DFT results

2H-zinc monoselenide
functional: SevenNet-0 (machine-learned potential)
second-order elastic constant C44: 19.77 GPa
VRH Poisson's ratio: 0.326
isotropic aggregate VP: 4.166 km/s
speed of sound (shear waves, polycrystal): 2.116 km/s
θD from the mean sound velocity: 245.9 K
lab value: ZnSe (F-43m): longitudinal speed of sound = 4.58 km/s, transverse speed of sound = 2.46 km/s, Debye temperature = 278.5 K (from elastic constants, ultrasonic elastic constants at low temperature); ZnSe (sphalerite, F-43m): Poisson's ratio = 0.28 (CVD material)

CsCl-type ruthenium monoaluminide, in the RuSi lattice
functional: DFT (r2SCAN)
second-order elastic constant C44: 169.9 GPa
VRH Poisson's ratio: 0.289
isotropic aggregate VP: 7.569 km/s
speed of sound (shear waves, polycrystal): 4.120 km/s
θD from the mean sound velocity: 592.0 K
lab value: unstrained RuAl (Pm-3m): Poisson's ratio = 0.28 (polycrystal, experimental column of Table 8)

ordered In₀.₅Ga₀.₅S (P-3m1, trigonal)
functional: PET-OMAD-S+D3(BJ) (machine-learned potential)
second-order elastic constant C44: 11.90 GPa
VRH Poisson's ratio: 0.281

wurtzite aluminium arsenide (P6₃mc, hexagonal)
functional: PET-OMAD-S+D3(BJ) (machine-learned potential)
second-order elastic constant C44: 27.24 GPa
VRH Poisson's ratio: 0.293
Vickers hardness (empirical model): 5.083 GPa
isotropic aggregate VP: 5.503 km/s
speed of sound (shear waves, polycrystal): 2.975 km/s
θD from the mean sound velocity: 351.5 K
lab value: AlAs (F-43m): Knoop hardness = 5 GPa, longitudinal speed of sound = 5.7 km/s (approximate, derived from GaAs/AlAs superlattice line frequencies with elastic model, along growth axis, Raman folded acoustic phonons); AlAs (sphalerite, F-43m): Debye temperature = 400 K; AlAs (zincblende, F-43m): Poisson's ratio = 0.26

Ta₂NbP₃ (P-6, hexagonal)
functional: PET-OMat-S (machine-learned potential)
second-order elastic constant C44: 70.02 GPa

InB₃Al₂N₆ (P3m1, trigonal)
functional: SevenNet-0 (machine-learned potential)
second-order elastic constant C44: 71.67 GPa
VRH Poisson's ratio: 0.324
isotropic aggregate VP: 8.219 km/s
speed of sound (shear waves, polycrystal): 4.195 km/s
θD from the mean sound velocity: 673.5 K

Cd3HgZn2S6 (P3m1)
functional: Stillinger-Weber (force field)
second-order elastic constant C44: 31.55 GPa
VRH Poisson's ratio: 0.291
isotropic aggregate VP: 4.910 km/s
speed of sound (shear waves, polycrystal): 2.664 km/s
θD from the mean sound velocity: 310.9 K

CsTlTiCl₆ (P3m1, trigonal)
functional: PET-MAD-S 1.6 (machine-learned potential)
second-order elastic constant C44: 3.55 GPa
VRH Poisson's ratio: 0.268
isotropic aggregate VP: 2.288 km/s
speed of sound (shear waves, polycrystal): 1.288 km/s
θD from the mean sound velocity: 139.2 K

Ru₃SiGe₄ (P3m1, trigonal)
functional: PET-MAD-S 1.6 (machine-learned potential)
second-order elastic constant C44: 28.82 GPa
VRH Poisson's ratio: 0.361
isotropic aggregate VP: 4.811 km/s
speed of sound (shear waves, polycrystal): 2.244 km/s
θD from the mean sound velocity: 289.1 K

Ti (Fm-3m)
functional: DFT-PBE
second-order elastic constant C44: 57.34 GPa

ordered Hf₀.₂₅Zr₀.₇₅SiO (I4mm, tetragonal)
functional: MACE-MPA-0 (machine-learned potential)
second-order elastic constant C44: 93.91 GPa
VRH Poisson's ratio: 0.276
isotropic aggregate VP: 6.971 km/s
speed of sound (shear waves, polycrystal): 3.875 km/s
θD from the mean sound velocity: 542.3 K

ordered GaTe₀.₂₅Se₀.₅S₀.₂₅ (P3m1, trigonal), P3m1 ordered phase, 25% dissimilar pairs
functional: SevenNet-0+D3(BJ) (machine-learned potential)
second-order elastic constant C44: 8.16 GPa
highest phonon frequency at q = 0 for the cell used in the calculation: 284.8 cm-1
ΔE relative to the P3m1 ordered structure (0% unlike pairs): 2.583 meV/atom